{"formula": "orthorhombic MnCoPtNi", "sg": "Pmmm", "xc": "LDA", "calculated band gap [eV]": 0.0}
{"formula": "orthorhombic AgCuO", "sg": "Cmme", "case": "+3.6% uniaxial strain along [001], other dimensions held", "xc": "PBE", "remark": "doubtful", "uniaxial stress, positive in tension [GPa]": 2.347}
{"formula": "Pb3GeSn2", "sg": "P3m1", "case": "at 6 GPa", "xc": "r²SCAN", "lattice constant a [Å]": 4.464, "lattice constant c [Å]": 11.19, "density [g/cm³]": 8.009, "mean distance to the nearest neighbour [Å]": 2.708, "shortest distance from Sn to its first shell of neighbours [Å]": 2.582, "longest distance from Sn to its first shell of neighbours [Å]": 2.799}
{"formula": "Al2SeS", "case": "sheet, -2% biaxial strain in its plane", "xc": "r²SCAN", "hole mass (harmonic mean over directions) [m_e]": 2.423, "energy relative to the unstrained cell [meV/atom]": 8.473, "mean in-plane stress, positive in tension [N/m]": -2.399}
{"formula": "orthorhombic TaNb3Sb4", "sg": "Pmm2", "xc": "PET-OMAD-S (machine-learned potential)", "lowest optical phonon at the zone centre (negative if imaginary) [cm⁻¹]": 51.09}
{"formula": "tetragonal silver(I) iodide", "sg": "P4/nmm", "case": "+1.5% biaxial strain in the (001) plane", "expt.": "unstrained AgI (P63mc): band gap = 2.8 eV", "xc": "PBE+D3", "calculated band gap [eV]": 1.3}
{"formula": "monoclinic AgAlSSe", "sg": "Cc", "xc": "PBEsol", "volume [Å³ per atom]": 22}
{"formula": "tetragonal ScAlAs2", "sg": "P4/mmm", "xc": "PBE", "formation energy [eV per atom]": -0.7}
{"formula": "InScN2", "sg": "P3m1", "case": "+2% uniaxial strain along [1-100]", "xc": "PBEsol", "mean transverse strain [%]": -0.805}
{"formula": "fluorite-type cobalt disilicide", "sg": "Fm-3m", "case": "+1% uniaxial strain along [111]", "xc": "PBEsol", "density of states within about 0.2 eV of the Fermi level [states/eV per atom]": 0.339, "mean Fermi velocity [10⁵ m/s]": 7.557, "energy relative to the unstrained cell [meV/atom]": 1.027, "uniaxial stress, positive in tension [GPa]": 2.560}
{"formula": "thallium gallium sulfide", "case": "freestanding sheet, +1% biaxial strain in its plane", "xc": "LDA", "calculated band gap [eV]": 1.2}
{"formula": "Cu4In3AlO8", "sg": "C2/m", "case": "+1.5% biaxial strain in the (001) plane, other dimensions held", "xc": "vdW-DF-cx", "calculated smallest direct gap [eV]": 0.578}
{"formula": "rock-salt BaS", "sg": "Fm-3m", "expt.": "band gap = 3.8 eV (rock salt)", "xc": "HSE06@PBE", "calculated band gap [eV]": 3.1}
{"formula": "monoclinic Ta3Nb3C2N4", "sg": "Cm", "case": "at 7.5 GPa", "xc": "PBEsol", "volume [Å³ per atom]": 10}
{"formula": "rhombohedral Cd5S3Se2", "sg": "R3m", "case": "at 8 GPa", "xc": "PBEsol", "electron effective mass [electron masses]": 0.10}
{"formula": "monoclinic KLaZrTiO6", "sg": "P2/m", "xc": "MACE-MPA-0 (machine-learned potential)", "shear modulus (Hill average) [GPa]": 87.62, "Young's modulus (Hill average) [GPa]": 222.1}